With DFT (LDA), we obtain for HgSnSe (space group Cmme) ((001)-plane biaxial strain: +2%) (remark: without LO-TO splitting) a highest phonon wavenumber at q = 0 (without LO–TO splitting) of 139 cm-1. With GW (G0W0@r2SCAN), we obtain for Mg3VO4 (space group P2/c) ((100)-plane biaxial strain: -2.4%) a theoretical lowest direct bandgap of 3.527 eV. With DFT-r2SCAN, we obtain for T′-La2CuO4 (space group I4/mmm) (+2% biaxial strain in the (110) plane) an a-axis lattice constant of 4.012 angstrom, a lattice parameter c of 12.88 angstrom, a ρ of 6.498 g/cm^3, a mean NN distance of 2.225 angstrom, a minimum distance from Cu to its nearest neighbors of 2.006 angstrom and a d_max from Cu to its first coordination shell of 2.006 angstrom. Measurements on unstrained La2CuO4 (Cmce) find a density of 7.03 g/cm³ (single crystal, annealed in N2). Measurements on unstrained La2CuO4 (tetragonal K2NiF4 type, I4/mmm) find a = 3.778, c = 13.093 Å. With DFT-r2SCAN, we obtain for Sc3Al3PNO6 (space group Cm) (remark: doubtful: the cell and its end members may not have kept one structure) a mixing enthalpy with respect to C2/m Sc3Al3N2O6 and C2/m Sc3Al3P2O6 of 28.14 meV atom⁻¹. Calculations on Al3P2As (space group I-4m2) (pressurized to 3 GPa) with WC yield a theoretical band-gap energy of 1.33 eV. With DFT-r2SCAN, we obtain for ScCu2Ga4 (space group R-3m) a ρ of 6.795 g/cm^3, a mean NN distance of 2.518 angstrom, an a-axis lattice constant of 4.160 angstrom, a lattice parameter c of 22.06 angstrom and an average distance from the Cu site to its 11 nearest neighbors of 2.749 angstrom. With DFT-HSE06, we obtain for La2GeMoO8 (space group I-4) ((001)-plane biaxial strain: +1.6%) a theoretical band-gap energy of 3.91 eV. With DFT-r2SCAN, we obtain for delta-AuSn (space group P63/mmc) an intrinsic resistivity at 300 K of 11.9 μΩ-cm. Experiment gives it a resistivity of 10 μΩ cm (nickel arsenide structure, 298 K, approximate). Calculations on Ti2ZnSn (space group P4/mmm) with DFT-PBEsol yield a bulk resistivity × MFP, directional mean of 11.44 10⁻¹⁶ Ω m², a resistivity–mean free path product in the basal plane of 9.615 10⁻¹⁶ Ω m², a ρ0 × λ (∥ c) of 18.43 10⁻¹⁶ Ω m², a νH of 0.331, a longitudinal wave velocity of the polycrystalline aggregate of 4.968 km/s and an aggregate shear-wave velocity VS of 2.497 km/s. Calculations on Sn2PdTeS4Se (space group P1) with rVV10 yield a cell volume per atom of 24.0 Å³ per atom. With MS1, we obtain for FeC2N2S2 (space group P-1) a largest local magnetic moment (spin contribution) of 3.448 μ_B. When FeC2N2S2 (C2/m) is measured, the ordered moment is 4.95 μB (for Fe, 10 K, neutron powder diffraction). Calculations on Mg2GeSe4 (space group I-42m) with DFT (LDA) yield a cell volume per atom of 26.1 Å³ per atom. Calculations on BaCa2SiO5 (space group P-42m) with HSE06+BSE yield a n at 589 nm including e–h interaction of 1.885. Calculations on Ta6AgAu3 (space group Amm2) with SOGGA yield a cell volume per atom of 17.1 Å³ per atom. With EAM (force field), we obtain for TaW2Mo (space group C2/m) a bulk modulus B of 267 GPa. Calculations on LaAuCo2 (space group R3m) with DFT-r2SCAN yield an E_f of -0.20 eV/atom. With PET-OMat-S+D3(BJ) (machine-learned potential), we obtain for α-Bi2SeO5 (space group Aem2) a cell volume per atom of 16.1 Å³ per atom. As measured, it has a volume of 15.91 Å³/atom (293 K, diffraction). Calculations on Ti2NbBi (space group P4/mmm) with PET-OMat-S (machine-learned potential) yield a cell volume per atom of 19.2 Å³ per atom. With PET-OMAD-S (machine-learned potential), we obtain for HfPtPdZn (space group I-4m2) (remark: without LO-TO splitting) a highest phonon wavenumber at q = 0 (without LO–TO splitting) of 182 cm-1. Calculations on NbWSe2Te2 (space group P3m1) with r2SCAN+rVV10 yield an E_f of -0.52 eV/atom. Calculations on MoZr2C3 (space group P3m1) with DFT-PBEsol yield a DOS within ~0.2 eV of EF of 0.612 states/eV per atom, a G_Hill of 39.75 GPa, an E_Hill of 111.1 GPa, a C11 of 252.7 GPa, a C12 of 156.9 GPa and a C13 of 133.4 GPa. Calculations on BaGa2Se4 (space group I4/m) with MACE-MPA-0 (machine-learned potential) yield a cell volume per atom of 29.9 Å³ per atom. Calculations on TiCuAl4 (space group Amm2) with DFT-PBEsol yield a DOS within ~0.2 eV of EF of 0.341 states/eV per atom, a G_Hill of 73.74 GPa, an E_Hill of 181.8 GPa, an isotropically averaged Drude plasma energy of 3.929 eV, a bulk resistivity × MFP, directional mean of 18.16 10⁻¹⁶ Ω m² and a νH of 0.233. Calculations on MoCuAl2 (space group P4/mmm) with OFR2 yield a DOS within ~0.2 eV of EF of 0.429 states/eV per atom, a Fermi-surface average of vF of 4.394 10⁵ m/s, a spin polarization around the Fermi energy of 30.60 % and a largest local magnetic moment (spin contribution) of 0.467 μ_B.